{"compound": "ordered In0.75Ga0.25Bi", "space_group": "No. 215", "method": "r2SCAN+rVV10", "volume [A^3/atom]": 32.4}
{"compound": "TiZnAl2", "space_group": "No. 123", "method": "r2SCAN+rVV10", "volume [A^3/atom]": 14.9}
{"compound": "Mg2Zr", "space_group": "C2/m", "method": "r2SCAN meta-GGA", "volume [A^3/atom]": 22.3}
{"compound": "Ag2TeSe2", "space_group": "No. 36", "method": "r2SCAN+rVV10", "volume [A^3/atom]": 26.6}
{"compound": "BaCdPF", "space_group": "P4/nmm", "method": "r2SCAN meta-GGA", "volume [A^3/atom]": 22.5}
{"compound": "YTaRu2", "space_group": "No. 225", "method": "r2SCAN meta-GGA", "volume [A^3/atom]": 17.2}
{"compound": "KCaV2F9", "space_group": "No. 20", "method": "r2SCAN+U", "volume [A^3/atom]": 13.8}
{"compound": "YAu2", "space_group": "No. 74", "method": "r2SCAN meta-GGA", "volume [A^3/atom]": 21.7}
{"compound": "W3Fe3C", "space_group": "Fd-3m", "method": "r2SCAN meta-GGA", "volume [A^3/atom]": 12.5}
{"compound": "rock-salt baria", "method": "HSE06 hybrid DFT", "volume [A^3/atom]": 21.1}
{"compound": "Ca2In5Bi", "space_group": "No. 55", "method": "r2SCAN meta-GGA", "volume [A^3/atom]": 26.8}
{"compound": "La2Al2Sn3", "space_group": "No. 12", "method": "r2SCAN meta-GGA", "volume [A^3/atom]": 28.1}
{"compound": "AgAlP2Se6", "space_group": "No. 5", "method": "r2SCAN+rVV10", "volume [A^3/atom]": 23.6}
{"compound": "ZrNi5B2", "space_group": "Amm2", "method": "r2SCAN meta-GGA", "volume [A^3/atom]": 10.5}
{"compound": "FeRu8", "space_group": "No. 139", "method": "r2SCAN meta-GGA", "volume [A^3/atom]": 13.4}
{"compound": "K2AgP", "space_group": "No. 63", "method": "r2SCAN meta-GGA", "volume [A^3/atom]": 28.1, "observed": "volume 28.14 Å³/atom (diffraction)"}